DFT results

According to rVV10, C₂₄H₁₆S₂ (P2₁/c, No. 14) (pressurized to 1 GPa) has a conduction-band effective mass of 2.26 m₀.
At the r2SCAN meta-GGA level, Hf₂VIn (P4/mmm, No. 123) (-0.5% isotropic strain within the (001) plane) shows a cell length a of 3.371 Å, a lattice parameter c of 6.888 Å, a ρ of 11.09 g/cm^3, a mean NN distance of 2.887 Å, a shortest Hf–neighbor distance in the first coordination shell of 2.829 Å and a maximum distance from Hf to its first-shell neighbors of 3.371 Å.
According to rVV10, C₇H₁₂Cl₆N₆O₆ (C2, No. 5) has a V/N of 11.7 Å³/atom. As measured, C7H12Cl6N6O6 (C2) has a volume of 12.30 Å³/atom (295 K, diffraction).
According to SCAN+rVV10, Nb2TiZr2N5 (R3m) has a DOS within ~0.2 eV of EF of 0.370 states/eV per atom.
According to GGA-PBEsol, Rb₂ReF₆ (P3̄m1, No. 164) has a calculated electronic band gap of 1.58 eV.
According to GGA-PBEsol, TiCu₄ (I4/m, No. 87) (+3% isotropic strain within the (001) plane) has a V/N of 12.3 Å³/atom.
At the OFR2 level, Ni3Sb (I4/mmm) shows a calculated electronic band gap of 0.00 eV.
According to r2SCAN meta-GGA, InB₃N₄ (Amm2, No. 38) has a cell length a of 2.643 Å, a b lattice parameter of 7.093 Å, a lattice parameter c of 8.374 Å, a ρ of 4.300 g/cm^3 and a mean NN distance of 1.529 Å.
According to SCAN+rVV10, TiWS2Se2 (P-3m1) has a V/N of 19.5 Å³/atom.
At the rev-vdW-DF2 level, AsS2 (C2/m) shows a directionally averaged hole effective mass (harmonic mean) of 0.432 m₀.
According to SevenNet-0 (machine-learned potential), Mg₂ZnCdO₄ (P1̄, No. 2) has a bulk modulus B0 of 147 GPa.
According to HSE06 hybrid DFT, Mn₃Mg₃Se₂Te₄ (Cm, No. 8) has a calculated electronic band gap of 2.45 eV.
According to GGA-PBEsol, FeCo₄Ni₈ (C2/m, No. 12) has a V/N of 10.5 Å³/atom.
According to HISS+SOC, MgHf₃N₄ (Pm3̄m, No. 221) has a calculated electronic band gap of 0.00 eV.
According to M05-2X, La₅AgS₈ (I4̄, No. 82) has a calculated electronic band gap of 4.79 eV.
According to Stillinger-Weber (force field), zinc-blende GaN (F-43m) (+0.8% uniaxial strain along [110]) has a V/N of 11.5 Å³/atom. In experiments on unstrained GaN (P63mc), the volume is 11.52 Å³/atom (diffraction).
According to WC, In₂O (Fd3̄m, No. 227) has a V/N of 60.0 Å³/atom.
At the GGA-PBEsol level, CoPt₃ (C2/m, No. 12) (AFM ↑↓↑↓) shows a total magnetic moment per atom of 0.00 μB/atom. Experimentally, Co0.25Pt0.75 (Pm-3m) has a saturation moment per atom of 0.61 μB.
At the MS-PBEl level, TiTe₂ (P6₃mc, No. 186) shows a calculated electronic band gap of 0.00 eV. As measured, TiTe2 (P-3m1) has a band gap of 0 eV (metallic, no gap).
According to GGA-PBEsol, ScPd6Si2 (P-62m) (remark: without LO-TO splitting) has a maximum zone-center phonon frequency (no LO-TO splitting) of 301 1/cm.
At the GGA-PBEsol level, Pu₂InSi (P4/mmm, No. 123) (remark: not the ground state) shows a ρ of 12.03 g/cm^3, a mean NN distance of 3.120 Å, a cell length a of 4.412 Å, a lattice parameter c of 4.476 Å and a mean distance d_avg of the 12 nearest atoms from the Si site of 3.135 Å.
According to GGA-PBEsol, Mo2RhPt (Cmmm) (+4.5% shear strain between [100] and [010]) has a DOS within ~0.2 eV of EF of 0.759 states/eV per atom, a mean carrier speed at the Fermi energy of 4.481 10⁵ m/s, a strain energy of 18.96 meV/atom and a shear component of the stress tensor of 9.250 GPa.
At the r2SCAN meta-GGA level, BaPbAl4O8 (Pm) shows a ΔHf of -3.08 eV/atom.
According to GGA-PBEsol, Sc3VO6 (R3) has a V/N of 11.1 Å³/atom.